Simulation summary

Task: estimate the GGA-PBE result for sodium gadolinium gold germanide (NaGdAu$_{2}$Ge$_{2}$) in P-3m1.
Answer: volume 22 Å³ per atom

Q: What does r²SCAN give for nickel aluminum silicide (NiAlSi) in F-43m?
A: The volume is 14 Å³ per atom.

Q: What does r²SCAN give for U$_{11}$C$_{4}$S$_{4}$ in C2/m?
A: The volume is 18 Å³ per atom.

Task: estimate the r²SCAN result for SrCaSn intermetallic in P-62m.
Answer: volume 35 Å³ per atom
Experimentally, SrCaSn (Pnma) has a volume of 35.12 Å³/atom (diffraction).

Task: estimate the r²SCAN+U result for Mn$_{2}$TeO$_{6}$ in R3.
Answer: volume 12 Å³ per atom

Task: estimate the HSE result for copper tungsten oxide (Cu$_{2}$WO$_{4}$) in Fmm2.
Answer: volume 13 Å³ per atom
In experiments on Cu2WO4 (P1), the volume is 12.58 Å³/atom (diffraction).

Q: What does r²SCAN+rVV10 give for orthorhombic dicobalt phosphide?
A: The volume is 11 Å³ per atom.
Experiment gives it a volume of 10.92 Å³/atom (diffraction).

Task: estimate the r²SCAN result for SrMn$_{2}$P$_{2}$F in I4/mmm.
Answer: volume 19 Å³ per atom

Task: estimate the r²SCAN+rVV10 result for rubidium lithium lutetium sulfide (RbLiLu$_{2}$S$_{4}$) in R-3m.
Answer: volume 22 Å³ per atom

Q: What does r²SCAN give for KNiSbO$_{4}$ in Cm?
A: The volume is 14 Å³ per atom.

Q: What does r²SCAN give for Na$_{5}$VO$_{4}$F$_{2}$ in P2$_{1}$?
A: The volume is 13 Å³ per atom.

Task: estimate the r²SCAN+U result for iron oxychloride in Pmn2$_{1}$.
Answer: volume 19 Å³ per atom
Experimentally, FeOCl (Pmmn) has a volume of 16.47 Å³/atom (diffraction).

Q: What does r²SCAN+rVV10 give for La$_{3}$TiBi$_{5}$ intermetallic in P6$_{3}$/mcm?
A: The volume is 30 Å³ per atom.
When it is measured, the volume is 29.26 Å³/atom (293 K, diffraction).

Task: estimate the r²SCAN+rVV10 result for NaSc₂I₆ in P312, no. 149.
Answer: volume 37 Å³ per atom

Q: What does r²SCAN give for Li4HfGeN4 in P21/m?
A: The volume is 10 Å³ per atom.

Q: What does r²SCAN+U give for lithium chromium oxide (Li$_{2}$CrO$_{3}$) in Fddd?
A: The volume is 8 Å³ per atom.

Q: What does PBE0 give for strontium tin nitride (SrSnN$_{2}$) in I-42d?
A: The volume is 17 Å³ per atom.

Task: estimate the r²SCAN result for hafnium osmium boride (HfOsB) in Pmma.
Answer: volume 13 Å³ per atom

Q: What does r²SCAN give for HgZn(SeCN)$_{4}$ in I-4?
A: The volume is 22 Å³ per atom.
In the lab, HgZn(SeCN)4 (I-4) shows a volume of 21.32 Å³/atom (293 K, diffraction).

Task: estimate the r²SCAN+rVV10 result for sodium beryllium silicide (Na$_{2}$BeSi$_{3}$) in Pmma.
Answer: volume 20 Å³ per atom

Task: estimate the r²SCAN result for Mn$_{2}$Co$_{2}$Zn intermetallic in P4/m.
Answer: volume 12 Å³ per atom

Q: What does r²SCAN+U+rVV10 give for iron chromium bromide (Fe$_{2}$CrBr$_{6}$) in Pnnm?
A: The volume is 25 Å³ per atom.

Q: What does r²SCAN+rVV10 give for scandium uranium sulfide (Sc$_{7}$U$_{2}$S$_{10}$) in Pm?
A: The volume is 19 Å³ per atom.

Task: estimate the r²SCANh result for CuPS$_{3}$ in C222$_{1}$.
Answer: volume 20 Å³ per atom